First-principles data

Experiment gives CO2 (alpha-CO2 (cubic), Pa-3) a highest zone-centre phonon of 2344 cm⁻¹ (film, 65 K, infrared transmission spectroscopy). We ran rVV10 on carbon dioxide (space group Pnma) (at 1 GPa) (remark: without LO-TO splitting) and found that its top zone-centre optical mode is 2326 cm^-1.
We ran LDA on Mg3PtCu2 (space group P4/mmm) (remark: doubtful: it includes the strain energy of another functional's geometry) and found that its formation energy per atom is -0.32 eV/atom.
We ran r²SCANh on Hg3ZnSe4 (space group R3m) (+2% biaxial strain in the (11-20) plane) and found that its V/N is 28.1 Å³/atom.
We ran HSE06 on Ag$_3$Cu$_2$ (space group C2/m) and found that its electronic density of states near the Fermi level (within about 0.4 eV) is 0.227 states/eV per atom and its max. Γ phonon freq. (computed cell) is 170.5 cm^-1.
We ran PBEsol on InNbCu4 (space group F-43m) and found that its elastic constant C$_{44}$ is 64.41 GPa, its largest on-site spin moment is 1.012 μ_B, its Voigt-Reuss-Hill Poisson ratio ν$_{VRH}$ is 0.360, its longitudinal wave velocity of the polycrystalline aggregate is 4.870 km/s, its v$_t$ (polycrystal) is 2.280 km/s and its Θ$_D$ (elastic) is 318.6 K.
We ran r²SCAN on PdAg5 (space group Cmmm) (+1.6% biaxial strain in the (100) plane) and found that its lowest zone-centre optic mode frequency (negative when imaginary) is 86.82 cm^-1.
When PbGe2S2Se (space group Cmc21) (on the lattice of PbSn2S2Se) is calculated with PBEsol, the lowest zone-centre optic mode frequency (negative when imaginary) is 35.24 cm^-1.
When K$_2$CdSiSe$_4$ (space group I-42m) (on the lattice of K2CdSiTe4) is calculated with PET-OMAD-S (machine-learned potential) (remark: without LO-TO splitting), the top zone-centre optical mode is 385 cm^-1.
When ordered GaTe$_{0.75}$Se$_{0.25}$ (space group P3m1) (at 6 GPa) is calculated with r²SCAN+D3(BJ), the V/N is 25.2 Å³/atom.
We ran PBEsol on LuScTe (space group P4/nmm) (remark: without LO-TO splitting) and found that its top zone-centre optical mode is 284 cm^-1.
When In$_2$GaAl$_2$N$_5$ (space group I-4m2) is calculated with LDA, the theoretical band gap is 1.05 eV.
When Nb$_3$W$_5$ (space group Im-3m) is calculated with HSE06, the bulk modulus K is 273 GPa.
We ran HSE06 on diindium selenide (space group P-3m1) and found that its lowest zone-centre optic mode frequency (negative when imaginary) is 77.10 cm^-1.
When NbCoSi (space group F-43m) is calculated with PBEsol+DMFT, the largest paramagnetic-state d-shell local moment at long times is 0.044 μ_B and the largest instantaneous d-shell moment m$_{inst}$ is 1.716 μ_B.
When PbSi$_3$C$_3$Sn (space group Pm) (-2% biaxial strain in the (001) plane) is calculated with PBEsol, the V/N is 15.3 Å³/atom.
When Sn6O (space group P-31m) is calculated with optB86b-vdW+U, the electronic density of states near the Fermi level (within about 0.2 eV) is 0.588 states/eV per atom.
We ran PBEsol on Mg$_6$Al$_2$N (space group Fm-3m) and found that its V/N is 18.0 Å³/atom.
When Pb3SnTe4 (space group P4/mmm) is calculated with mBEEF, the V/N is 33.7 Å³/atom.
We ran HISS on ScNi$_5$ (space group F-43m) (+1.6% biaxial strain in the (111) plane) (remark: without LO-TO splitting) and found that its top zone-centre optical mode is 394 cm^-1.
When Sr$_2$PdCuAs$_2$ (space group P-6m2) is calculated with PBEsol, the lowest zone-centre optic mode frequency (negative when imaginary) is 70.45 cm^-1 and the ρ$_{ph}$(300 K) along c is 2780 μΩ-cm.
We ran PBEsol on WTaGeSi$_3$ (space group Cm) and found that its ρ(300 K) is 13.9 μΩ-cm.
We ran HSE06 on V$_3$Au$_5$ (space group Amm2) and found that its theoretical band gap is 0.00 eV.
We ran WC on dititanium carbide (space group Pbcn) and found that its electronic density of states near the Fermi level (within about 0.4 eV) is 0.799 states/eV per atom.
We ran vdW-DF2 on Zn$_2$LaCu (space group F-43m) (remark: doubtful: it includes the strain energy of another functional's geometry) and found that its formation energy per atom is -0.22 eV/atom.